{"formula": "Sr4Ce3PaN8", "sg": "R-3m", "xc": "r²SCAN", "atomic volume [A^3/atom]": 17.2}
{"formula": "ScRhGa2", "sg": "Cmcm, orthorhombic", "xc": "r²SCAN", "atomic volume [A^3/atom]": 16.5}
{"formula": "C22H10O4", "sg": "P-1, triclinic", "xc": "r2SCAN+rVV10", "atomic volume [A^3/atom]": 9.9, "expt.": "volume = 10.35 Å³/atom (113 K, diffraction)"}
{"formula": "Ce2ON", "sg": "R-3m, rhombohedral", "xc": "r²SCAN", "atomic volume [A^3/atom]": 16.1}
{"formula": "K3Cd2OsO6", "sg": "C2/m, monoclinic", "xc": "r²SCAN", "atomic volume [A^3/atom]": 14.4}
{"formula": "HfNb3C2As2", "sg": "P3m1, trigonal", "xc": "r²SCAN", "atomic volume [A^3/atom]": 14.7}
{"formula": "GdYO2S", "sg": "P3m1, trigonal", "xc": "r²SCAN", "atomic volume [A^3/atom]": 16.8}
{"formula": "Ba4Mn3ThO12", "sg": "R-3m, rhombohedral", "xc": "r2SCAN+U", "atomic volume [A^3/atom]": 14.4}
{"formula": "La3ScIn12", "sg": "P4/mmm", "xc": "r²SCAN", "atomic volume [A^3/atom]": 26.0}
{"formula": "Bi2AlTe2BrCl4", "sg": "C2/c, monoclinic", "xc": "r2SCAN+rVV10", "atomic volume [A^3/atom]": 29.8, "expt.": "volume = 29.36 Å³/atom (100 K, diffraction)"}
{"formula": "NaHI2O6", "sg": "C2/c, monoclinic", "xc": "r²SCAN", "atomic volume [A^3/atom]": 16.3}
{"formula": "TiTa14W", "sg": "Cmmm", "xc": "r²SCAN", "atomic volume [A^3/atom]": 17.8}
{"formula": "Pt6InGa", "sg": "P4/mmm, tetragonal", "xc": "r²SCAN", "atomic volume [A^3/atom]": 15.6}
{"formula": "Sc6MnCo2", "sg": "Immm, orthorhombic", "xc": "r²SCAN", "atomic volume [A^3/atom]": 19.8}
{"formula": "BaIr2F12", "sg": "P-1, triclinic", "xc": "r2SCAN+rVV10", "atomic volume [A^3/atom]": 13.6}
{"formula": "In15SnBi4", "sg": "P4/mmm, tetragonal", "xc": "r2SCAN+rVV10", "atomic volume [A^3/atom]": 27.3}
{"formula": "Ta3SeI3Br4", "sg": "P3m1, trigonal", "xc": "r2SCAN+rVV10", "atomic volume [A^3/atom]": 28.1}
{"formula": "Hf2VIn", "sg": "P4/mmm", "xc": "r²SCAN", "atomic volume [A^3/atom]": 20.0}
{"formula": "Ta4MoIr5", "sg": "P4/mmm, tetragonal", "xc": "r²SCAN", "atomic volume [A^3/atom]": 15.6}
{"formula": "KTlIn2I4", "sg": "P2/m, monoclinic", "xc": "r2SCAN+rVV10", "atomic volume [A^3/atom]": 41.9}
{"formula": "TaVAl2", "sg": "P4/mmm", "xc": "r²SCAN", "atomic volume [A^3/atom]": 15.4}
{"formula": "Cs4GeS4", "sg": "P42/nmc, tetragonal", "xc": "r2SCAN+rVV10", "atomic volume [A^3/atom]": 35.8}
{"formula": "Ce3Ru4Ge13", "sg": "P42mc, tetragonal", "xc": "r²SCAN", "atomic volume [A^3/atom]": 18.5}
{"formula": "C10H6F3LiN6", "sg": "P-1", "xc": "r2SCAN+rVV10", "atomic volume [A^3/atom]": 11.9}
{"formula": "ScSn2", "sg": "Cmcm, orthorhombic", "xc": "r²SCAN", "atomic volume [A^3/atom]": 23.6}
{"formula": "TaRhSe4", "sg": "Pmn21, orthorhombic", "xc": "r2SCAN+rVV10", "atomic volume [A^3/atom]": 21.9}
{"formula": "Li2FeSi4O10", "sg": "P-1, triclinic", "xc": "r2SCAN+U", "atomic volume [A^3/atom]": 12.0}
{"formula": "C9H9NNaO7PS", "sg": "P-1", "xc": "r2SCAN+rVV10", "atomic volume [A^3/atom]": 10.5}
{"formula": "Ti4Pd4Au", "sg": "I4/mmm, tetragonal", "xc": "r²SCAN", "atomic volume [A^3/atom]": 15.7}
{"formula": "Ba5In2As", "sg": "I4/mcm, tetragonal", "xc": "r²SCAN", "atomic volume [A^3/atom]": 41.3}
{"formula": "LiPb2MnO6", "sg": "R3, rhombohedral", "xc": "r²SCAN", "atomic volume [A^3/atom]": 11.9}
{"formula": "Sr2ZrIr4Ge3", "sg": "P-4m2, tetragonal", "xc": "r²SCAN", "atomic volume [A^3/atom]": 19.6}